Computed values

CrOCl in Pmmn; r2SCAN+U+rVV10; volume per atom 15.8 Å³ per atom
Bi2MnTe4 in R-3m; BEEF-vdW; compression modulus 18 GPa
rock-salt RbI; rev-vdW-DF2; isotropic shear modulus 5.68 GPa; polycrystalline Young's modulus E 14.7 GPa; isotropic Poisson ratio ν 0.292; second-order elastic constant C11 31.0 GPa; second-order elastic constant C12 2.1 GPa; second-order elastic constant C13 2.1 GPa; vs experiment: shear modulus = 5.02 GPa (rock salt, 300 K, Hill average of measured single-crystal constants, ultrasonic pulse), Young's modulus = 13.04 GPa (NaCl structure, polycrystal, 298 K, Voigt-Reuss-Hill average of single-crystal constants, from single-crystal elastic constants), Poisson's ratio = 0.298 (rock salt, 300 K, Hill average of measured single-crystal constants, ultrasonic pulse), C11 = 25.6 GPa (rock-salt, single crystal, 300 K), C12 = 3.7 GPa (295 K)
trirutile-type NiTa₂O₆; DFT-HSE06; calculated band-gap energy 4.46 eV
half-Heusler TiCoSb in F4̄3m; vdW-DF-cx; longitudinal sound speed 5.84 km/s; speed of sound (shear) 3.23 km/s; Θ_D 421 K; vs experiment: longitudinal speed of sound = 5.691 km/s (half-Heusler, ceramic), transverse speed of sound = 3.23 km/s (half-Heusler, ceramic), Debye temperature = 416 K (polycrystal, from elastic constants, from speeds of sound)
Cr2GeC MAX phase in P63/mmc; PBE0 (remark: in its own antiferromagnetic order); magnetic moment 0.00 μ_B/atom
Tb₄GaSbS₉ in Aea2; revPBE+D3 (remark: 4f levels left out); calculated direct band gap 2.26 eV; vs experiment: band gap = 2.44 eV (orthorhombic)
Tl₄PbTe₃ in I4/mcm, lattice parameters and atomic positions from r2SCAN+rVV10; r2SCAN+rVV10 with independent particles and HSE06's gap, where absorption reaches 1 per μm; calculated E_g (optical) 1.13 eV; vs experiment: band gap = 0.19 eV (tetragonal, single crystal, ellipsometry / UV-vis diffuse reflectance)